First-principles data

Rh2O3(II)-type Fe2O3 (Pbcn), (100) surface, 3.4 Å film
functional: PBEsol+DMFT
calculated band gap: 2.94 eV
lab value: bulk Fe2O3 (hematite (corundum type), R-3c): band gap 2.0 eV (literature experiment)

PdAl₂, slab model of the (110) surface, around 15 Å in thickness
functional: HSE
calculated band gap: 0.00 eV

tetragonal ScPd₇Ga₂ (100) surface (I4/mmm, no. 139), 8.0-Å-thick slab
functional: r²SCAN
calculated band gap: 0.00 eV

rhombohedral ordered Sc₂AgIn₀.₅Al₀.₅ (10-10) surface (R-3m, no. 166), 5.6-Å-thick slab
functional: r²SCAN+D3(BJ)-ATM
calculated band gap: 0.00 eV

monoclinic Pt₇Ag₄ (C2/m, no. 12)
functional: r²SCAN
calculated band gap: 0.00 eV

monoclinic V₃Se₄ (110) surface (C2/m, no. 12), 9.6-Å-thick slab
functional: r²SCAN
remark: not the ground state
calculated band gap: 0.00 eV

BaPdAs (P-6m2)
functional: GGA-PBEsol
calculated band gap: 0.00 eV

LaZnAs2 (P4/nmm)
functional: GAM
calculated band gap: 0.00 eV

rhombohedral K₄ZnSb₂ (10-10) surface (R-3m, no. 166), 5.1-Å-thick slab
functional: HSE
calculated band gap: 0.51 eV

orthorhombic Y₆CoCu₅ (001) surface (Immm, no. 71), 21.6-Å-thick slab
functional: HSE12
calculated band gap: 0.00 eV

rhombohedral ordered Zn₀.₂₅Cd₀.₇₅Se₂ (R-3, no. 148)
functional: LDA
calculated band gap: 0.43 eV

CsRbTlSb (Imm2), (100) surface, 6.9 Å film
functional: MS-B86bl
calculated band gap: 0.00 eV

tetragonal YAgPd₄Bi₂ (P4/mmm, no. 123)
functional: GGA-PBEsol
calculated band gap: 0.00 eV

monoclinic Ca₂In₂Bi₃ (100) surface (C2/m, no. 12), 8.1-Å-thick slab
functional: HSE03
calculated band gap: 0.00 eV

monoclinic ordered K₀.₅Na₀.₅LiTiCrSe₄ (C2/m, no. 12)
functional: PBEsol+DMFT
calculated band gap: 0.00 eV

hexagonal Na₂TaVSe₄ (11-20) surface (P-6m2, no. 187), 3.5-Å-thick slab
functional: r²SCAN
calculated band gap: 0.00 eV